## Ga7AgGd8O24 [P2_1/m, No. 11]
r²SCAN results
remark: the magnetic order is undecided
maximum local moment m_max: 6.87 μB
magnetization: 0.00 T
min(E_non-FM) − E_FM: -2 meV per magnetic atom

## LiInHfZrS6 [C2/c]
r2SCAN+rVV10 results
formation energy per atom: -1.50 eV/atom

## TiFe [Pm-3m]
r²SCAN results
formation energy per atom: -0.23 eV/atom
expt.: formation enthalpy = -45 kJ/mol (at 298 K, by solution calorimetry)

## Al4Cu3Ni [Im-3m, No. 229]
r²SCAN results
modulus of elasticity in shear: 59 GPa
E-modulus: 157 GPa